DFT results

Compound  Symmetry  System  Theory  Result  expt.
tetragonal ferrous sulfide  -  -  r2SCAN+rVV10  calculated smallest valence-to-conduction band separation at the same k-point 0.68 eV  FeS (P-62c): band gap 0.1 eV (p-type)
spinel Mn ferrite  -  -  derived from the RPA on the spins' coupling (on r2SCAN+U's orbitals)  RPA stabilisation of the most favourable antiparallel state with respect to the ferromagnet 168 meV per magnetic atom  -
BaAl2ZrO6  C2/c, #15  -  r²SCAN  total magnetic moment per atom 0.0 μB/atom  -
Pb2ScOsO6  R3, #146  -  r²SCAN  shear modulus μ 21 GPa; E-modulus 50 GPa  -
W2ReOs2C  P-6m2, #187  -  r²SCAN  shear modulus μ 223 GPa; E-modulus 561 GPa  -
Fe2PdSb6  P21212, #18  -  r2SCAN+rVV10  maximum magnetic moment on an individual atom 1.63 μ_B; spontaneous magnetization 0.00 T; absolute value of the spin polarization at E_F 0.00 %; FM stabilisation energy against the most favourable competing order -49.8 meV per magnetic atom  -
Mn4Ir3Al  P4/mmm  (110) surface  r²SCAN  work function 4.8 eV  -
cobalt(III) oxyhydroxide (CoO(OH))  R3m, #160  -  the RPA on the volume (on r2SCAN's orbitals)  volume in the random-phase approximation 7.91 Å³/atom  CoO(OH) (P63/mmc): volume 7.77 Å³/atom (diffraction)